{"formula": "orthorhombic Al2InN3", "sg": "Cmc21, no. 36", "xc": "an optimally tuned hybrid (PBE-based, with a spin-orbit correction)", "calculated direct–fundamental bandgap difference (optimally tuned hybrid functional) [eV]": 0.00}
{"formula": "tetragonal ordered TbSe0.5S0.5", "sg": "I41/amd, no. 141", "xc": "anisotropic Eliashberg theory in r²SCAN", "anisotropic Eliashberg T_c (r2SCAN) [K]": 4.9}
{"formula": "TlSc4N3", "sg": "P63/mmc", "xc": "the Boltzmann equation for a metal (on r²SCAN's electron-phonon coupling, with PBEsol's spin-orbit correction)", "electron MFP at 300 K (r²SCAN, incl. SOC correction if any) [nm]": 15.6, "intrinsic (phonon-limited) resistivity ρ at 300 K [μΩ-cm]": 14.81, "r2SCAN square-wire resistivity ρ (w = 8 nm, T = 300 K, any SOC correction included) [μΩ-cm]": 21.1, "electron transport relaxation time τ_tr at 300 K (Drude model, r2SCAN, incl. any SOC correction) [fs]": 24.3, "resistivity anisotropy ρ_max/ρ_min (r2SCAN, with any spin-orbit correction)": 24.08, "phonon-limited resistivity at 300 K along the most conductive direction (r2SCAN, with any spin-orbit correction) [μΩ-cm]": 10.08}
{"formula": "CdAlBiTe", "sg": "R3m", "xc": "HSE06", "calculated smallest direct band-gap energy E_g,dir [eV]": 0.58, "calculated energy gap including spin-orbit interaction [eV]": 0.00, "density [g/cm³]": 5.90, "E_hull (compound itself excluded from the hull) [meV per atom]": 4}
{"formula": "CuGaTeSe", "sg": "I212121", "expt.": "CuGaTeSe (I-42d): band gap 1.4 eV (film, optical transmittance and reflectance)", "xc": "HSE06", "calculated smallest direct band-gap energy E_g,dir [eV]": 1.18}
{"formula": "Mg3SeS2", "sg": "P-3m1", "xc": "PBE0", "calculated band-gap energy [eV]": 3.64}
{"formula": "orthorhombic Ga10CoLa3", "sg": "Immm, no. 71", "case": "spin-orbit: if heavy", "xc": "isotropic Eliashberg theory in r²SCAN", "superconducting critical temperature T_c (isotropic Migdal–Eliashberg, r2SCAN, with any spin–orbit coupling correction) [K]": 0.0}
{"formula": "trigonal AlFe2", "sg": "P-3m1, no. 164", "xc": "r²SCAN", "bulk modulus B [GPa]": 155}
{"formula": "NaLa(CO3)2", "sg": "Pmc21", "xc": "Boltzmann equation in r²SCAN", "relative coherence contribution to the lattice thermal conductivity at 300 K (BTE, r2SCAN) [%]": 23.16, "κ_L anisotropy (max/min) at 300 K from the r²SCAN phonon BTE": 1.44, "κ_lat along the lowest-conductivity axis (T = 300 K, r²SCAN) [W/m·K]": 1.33, "mean ratio of phonon line width to phonon frequency at 300 K (DFT-BTE, r2SCAN) [%]": 4.50, "mean κ_lat at T = 300 K obtained by solving the phonon Boltzmann equation with r2SCAN force constants [W/m·K]": 1.70}
{"formula": "orthorhombic PtMg2O4", "sg": "Imma, no. 74", "xc": "HSE06", "calculated band-gap energy [eV]": 2.91}
{"formula": "rhombohedral VNb2TaTe8", "sg": "R3m, no. 160", "case": "(0001) face", "xc": "r²SCAN", "γ_surf [J/m2]": 0.05}
{"formula": "rhombohedral AlSiSe", "sg": "R-3m, no. 166", "xc": "r²SCAN+D4", "net magnetization [μB/atom]": 0.00}
{"formula": "rhombohedral SnIn2ZnO6", "sg": "R3, no. 146", "xc": "r²SCAN+rVV10", "E_f [eV per atom]": -1.84}
{"formula": "cubic NiFe7", "sg": "Im-3m, no. 229", "xc": "r²SCAN", "bulk modulus B [GPa]": 193}
{"formula": "orthorhombic BiSr2KO5", "sg": "Immm, no. 71", "case": "(100) face", "xc": "r²SCAN", "γ_surf [J/m2]": 0.73}
{"formula": "tetragonal BeCu2GeS4", "sg": "I-42m, no. 121", "case": "bands: hse06, direction: fastest, kelvin: 300, field: 100, length: 50, deformation: 0.5", "xc": "ensemble Monte Carlo (on r²SCAN's valleys corrected by HSE06, with an input set by hand)", "remark": "with an input chosen by hand", "longitudinal electron mobility (∥ E, Monte Carlo) [cm²/(V s)]": 390}
{"formula": "rhombohedral ScYN2", "sg": "R-3m, no. 166", "xc": "r²SCANh", "mean atomic volume [Å³/atom]": 12.9}
{"formula": "Th2Mn2C3", "sg": "C2/m", "xc": "r²SCAN", "shear elastic modulus [GPa]": 69, "tensile modulus [GPa]": 172}
{"formula": "rhombohedral GaInMgO4", "sg": "R3m, no. 160", "case": "(10-11) face", "xc": "r²SCAN", "γ_surf [J/m2]": 1.19}
{"formula": "Ta2N", "sg": "P-31m", "expt.": "Ta2N (hexagonal): resistivity 263 μΩ cm", "xc": "r²SCAN", "electron-phonon resistivity at 300 K [μΩ-cm]": 29.5}
{"formula": "monoclinic Nb2Mg2O7", "sg": "C2/m, no. 12", "xc": "HSE06", "calculated band-gap energy [eV]": 4.98}
{"formula": "SrCa2O3", "sg": "P-3m1", "xc": "HSE06", "mean atomic volume [Å³/atom]": 14.9}
{"formula": "hexagonal SnZnBa", "sg": "P63/mmc, no. 194", "xc": "r²SCAN, from the optical spectrum", "ω_p,intra [eV]": 1.57}
{"formula": "AgZn2InTe4", "sg": "I-42m", "xc": "r²SCAN", "density [g/cm³]": 5.74, "E_hull (compound itself excluded from the hull) [meV per atom]": 11, "cohesive energy E_c [eV per atom]": 2.62}